In2Te2S (#9)
functional: r²SCAN
r2SCAN electronic dielectric constant: 7.18

chalcopyrite MgSiP2 (I-42d)
functional: r²SCAN
r2SCAN electronic dielectric constant: 7.71
measured: electronic permittivity 7.622 (single crystal, along c, ellipsometry)

Al2(CN2)3 (#167)
functional: r²SCAN
r2SCAN electronic dielectric constant: 3.59

MgCd2Se3 (#36)
functional: r²SCAN
r2SCAN electronic dielectric constant: 5.46

Mg2HgZnSe4 (I-42m)
functional: r²SCAN
r2SCAN electronic dielectric constant: 5.95

Li2Tl2GeTe4 (#21)
functional: r²SCAN
r2SCAN electronic dielectric constant: 8.17

CaYAlSiO6 (#7)
functional: r²SCAN
r2SCAN electronic dielectric constant: 3.72

MgTe2O5 (#60)
functional: r²SCAN
r2SCAN electronic dielectric constant: 4.15

ScB3O6 (#72)
functional: r²SCAN
r2SCAN electronic dielectric constant: 3.41

ordered Hg0.5Cd0.5BeS2 (#121)
functional: r²SCAN
r2SCAN electronic dielectric constant: 5.99

BN (#42)
functional: r²SCAN
r2SCAN electronic dielectric constant: 3.85
measured: BN (cubic, F-43m): electronic permittivity 4.5 (300 K)

AgZn2AlSe4 (I-42m)
functional: r²SCAN
r2SCAN electronic dielectric constant: 6.34

ordered CdSe0.25S0.75 (#31)
functional: r²SCAN
r2SCAN electronic dielectric constant: 5.64

MgHg2Te3 (Imm2)
functional: r²SCAN
r2SCAN electronic dielectric constant: 9.51

Hf2(CN2)N2 (P-3m1)
functional: r²SCAN
r2SCAN electronic dielectric constant: 5.97

Ga5As3S3 (Cm)
functional: r²SCAN
r2SCAN electronic dielectric constant: 8.15

CuBSeS (I212121)
functional: r²SCAN
r2SCAN electronic dielectric constant: 8.35

Ba2CuScO4 (P4/mmm)
functional: r²SCAN
r2SCAN electronic dielectric constant: 4.45

ScSbTe3 (#62)
functional: r²SCAN
r2SCAN electronic dielectric constant: 12.81

MgAgAs-type TiPtGe
functional: r²SCAN
r2SCAN electronic dielectric constant: 17.45

AgIn2AsS2 (#8)
functional: r²SCAN
r2SCAN electronic dielectric constant: 8.74

chalcopyrite MgSiAs2 (I-42d)
functional: r²SCAN
r2SCAN electronic dielectric constant: 8.69

LiSi2N3 (#36)
functional: r²SCAN
r2SCAN electronic dielectric constant: 4.02

SrGa2As2 (P2/m)
functional: r²SCAN
r2SCAN electronic dielectric constant: 11.50

CdGaSbS (#31)
functional: r²SCAN
r2SCAN electronic dielectric constant: 9.10

SrAl2O(BO3)2 (#167)
functional: r²SCAN
r2SCAN electronic dielectric constant: 2.36

chalcopyrite BeSnAs2
functional: r²SCAN
r2SCAN electronic dielectric constant: 11.40

ordered Mg0.5Zn0.5S (#33)
functional: r²SCAN
r2SCAN electronic dielectric constant: 4.49

Ag2InBS4 (#82)
functional: r²SCAN
r2SCAN electronic dielectric constant: 6.84

Ag2CdSiTeSe3 (#8)
functional: r²SCAN
r2SCAN electronic dielectric constant: 7.73

Ca3Ga4O9 (#35)
functional: r²SCAN
r2SCAN electronic dielectric constant: 3.29

MgBeSn2P4 (#82)
functional: r²SCAN
r2SCAN electronic dielectric constant: 9.16